Simulation summary

ilmenite-type zinc metagermanate (space group R-3, rhombohedral), (10-10) in-plane biaxial strain of -0.5% by HSE06@PBE => calculated direct gap E$_g$,dir 4.095 eV
magnesium selenate (space group Cmcm, orthorhombic), (001) in-plane biaxial strain of +1.5% by DFT (r2SCAN) => calculated direct gap E$_g$,dir 3.591 eV
In$_5$PAs$_4$ (space group I-4, tetragonal), (001) in-plane biaxial strain of -1% by r2SCAN0 => calculated direct gap E$_g$,dir 1.454 eV
SnSi$_3$O$_8$ (space group C2, monoclinic) by GW (G0W0@PBE) => calculated direct gap E$_g$,dir 6.597 eV
Ge$_2$BiSbTe$_5$ (space group Cm, monoclinic), (001) in-plane biaxial strain of -2.25% by hybrid DFT (HSE06) => calculated direct gap E$_g$,dir 0.479 eV
GaAl2B2N5 (space group R3m) by r2SCANh => calculated direct gap E$_g$,dir 4.832 eV
SrIBr (space group P4/nmm) by PBE+D3(BJ) => calculated direct gap E$_g$,dir 3.173 eV [lab value: SrIBr (Pnma): optical gap 5.7 eV (78 K)]
GaAl$_2$N$_3$ (space group P6$_3$mc, hexagonal) by hybrid DFT (HSE06) => calculated direct gap E$_g$,dir 4.341 eV [lab value: GaAl2N3 (alloy, P63mc): band gap 4.87 eV (film, optical transmittance and reflectance)]
NaLiSbNbS$_6$ (space group R3, rhombohedral), +4.5% strain along the [0001] axis, no transverse cell relaxation by HSE06@PBE => calculated direct gap E$_g$,dir 1.342 eV
TiSi2O6 (space group C222), at 2 GPa by HSEsol => calculated direct gap E$_g$,dir 6.162 eV
ZrGe$_2$SiO$_8$ (space group Cmmm, orthorhombic), (001) in-plane biaxial strain of -0.8% by HSE06@PBE => calculated direct gap E$_g$,dir 4.089 eV
rutile tin dioxide (space group P4$_2$/mnm, tetragonal), (001) in-plane biaxial strain of +2% by PBE0@PBE => calculated direct gap E$_g$,dir 3.339 eV [lab value: unstrained SnO2 (tetragonal, P42/mnm): band gap 3.6 eV]